Calculated properties

When Ba$_2$SrZr$_3$O$_9$ (No. 25) is calculated with r2SCAN meta-GGA (remark: doubtful: it includes the strain energy of another functional's geometry), the energy of formation is -3.59 eV/atom. When TiVO$_4$ (No. 14) ((001) plane strained biaxially by +0.5%) is calculated with DFT-LDA, the net moment is 0.16 μB/atom. Experimentally, unstrained Sb2SeTe2 (rhombohedral tetradymite-type, R-3m) has a highest zone-centre phonon of 168 cm⁻¹ (300 K, polarised micro-Raman). When tetradymite-type Sb2SeTe2 (R-3m) (+2.4% uniaxial strain along [0001]) is calculated with DFT-LDA (remark: without LO-TO splitting), the top optical phonon is 183 cm-1. We ran r2SCAN meta-GGA on Ru$_2$Rh (No. 63) (uniaxial ε_[100] = -2.4%, ε$_⊥$ = 0) and found that its mean distance to the nearest neighbour is 2.633 Å, its shortest distance from Rh to its first shell of neighbours is 2.632 Å and its longest distance from Rh to its first shell of neighbours is 2.716 Å. When NbWMoS$_6$ (No. 8) ((010) plane strained biaxially by +1.5%) is calculated with GFN1-xTB (tight binding), the calculated band gap is 0.00 eV. When CdZnS$_2$ (No. 46) ((100) plane strained biaxially by -1.5%) is calculated with PET-OMat-S+D3(BJ) (machine-learned potential), the volume is 21.9 Å³/atom. When Zn$_2$SSe (No. 156) is calculated with DFT (PBE) (remark: doubtful: it includes the strain energy of another functional's geometry), the energy of formation is -0.74 eV/atom. When Ga$_5$P$_2$As$_3$ (No. 160) ((0001) plane strained biaxially by -4.5%) is calculated with DFT (PBEsol), the mean electron mass is 0.33 m_e. We ran WC on MgMn4S6 (R-3) (-2.4% biaxial strain in the (0001) plane) and found that its net moment is 0.03 μB/atom. When Nowotny–Juza LiZnAs is calculated with r2SCAN+D3(BJ), the mean electron mass is 0.09 m_e. We ran DFT (PBE) on Na2NiO2 (I4/mmm) (remark: doubtful) and found that its energy relative to the Cmc21 structure is 60.11 meV/atom. When BAs (F-43m) is measured, the band gap is 1.82 eV (cubic (zinc blende), single crystal, 300 K, UV-visible absorption). When cubic BAs (F-43m) is calculated with HSE06 hybrid DFT, the calculated band gap is 1.86 eV. In the lab, Si3N4 (amorphous) shows an electron mass of 0.5 m_e (film, approximate value). When alpha-Si$_3$N$_4$ (No. 159) (ε_[0001] = +1.6%, uniaxial) is calculated with DFT (PBEsol), the mean electron mass is 0.72 m_e. We ran DFT (PBE) on CsRbCu$_2$Hf$_2$N$_4$ (No. 121) (+1.5% (001) biaxial strain, out-of-plane dimension fixed) and found that its mean distance to the nearest neighbour is 2.307 Å, its shortest distance from Cu to its first shell of neighbours is 2.095 Å and its longest distance from Cu to its first shell of neighbours is 2.188 Å. When Hf$_3$NbO$_8$ (No. 221) (at a pressure of 4.5 GPa) is calculated with r2SCAN meta-GGA (remark: doubtful: the average over energy may be far from the value at the Fermi level itself, and can even change the other way), the density of states within about 0.4 eV of the Fermi level is 0.330 states/eV per atom. We ran DFT (PBE) on Tl$_4$HfSnF$_{12}$ (No. 164) and found that its calculated band gap is 4.16 eV. We ran BLYP on Nb$_4$AsP$_3$ (No. 5) ((001) plane strained biaxially by +0.8%) and found that its density of states within about 0.2 eV of the Fermi level is 0.204 states/eV per atom, its energy relative to the unstrained cell is 2.383 meV/atom and its mean in-plane stress, positive in tension is 2.666 GPa. When Ba$_2$SnMnO$_6$ (No. 123) is calculated with SevenNet-l3i5 (machine-learned potential) (remark: not the ground state), the bulk modulus is 128 GPa. In the lab, C (Fd-3m) shows a Poisson's ratio of 0.07 (diamond, indenter), a Vickers hardness of 100 GPa (diamond, microhardness), a longitudinal speed of sound of 18.2 km/s (diamond, 298 K), a transverse speed of sound of 12.31 km/s (cubic, 298 K, quasi-isotropic) and a Debye temperature of 2230 K (compiled low-temperature limit). We ran DFT (PBE) on cubic diamond (C) and found that its Poisson's ratio (Hill average) is 0.073, its Vickers hardness (empirical estimate) is 78.29 GPa, its longitudinal speed of sound in a polycrystal is 17.94 km/s, its transverse speed of sound in a polycrystal is 12.18 km/s and its elastic Debye temperature is 2213 K. When hexagonal WNbTe4 (P-6m2) (-3% biaxial strain in the (0001) plane) is calculated with DFT (PBE), the density of states within about 0.2 eV of the Fermi level is 0.724 states/eV per atom. When AgSbS$_2$ (No. 160) is calculated with DFT (PBE), the elastic Debye temperature is 195.3 K. When unstrained Ru2B3 (P63/mmc) is measured, the volume is 9.36 Å³/atom (diffraction). When Ru$_2$B$_3$ (No. 194) ((0001) plane strained biaxially by +0.5%) is calculated with r2SCAN meta-GGA, the volume is 9.4 Å³/atom. We ran GFN1-xTB (tight binding) on Ga$_3$Al$_3$NAs$_5$ (No. 25) and found that its volume is 20.7 Å³/atom. We ran r2SCAN meta-GGA on InAlN2 (Cm) (-1.2% biaxial strain in the (100) plane) and found that its lattice constant a is 12.16 Å, its lattice constant b is 3.266 Å, its lattice constant c is 5.714 Å, its density is 5.586 g/cm³, its mean distance to the nearest neighbour is 1.947 Å and its shortest distance from In to its first shell of neighbours is 2.092 Å.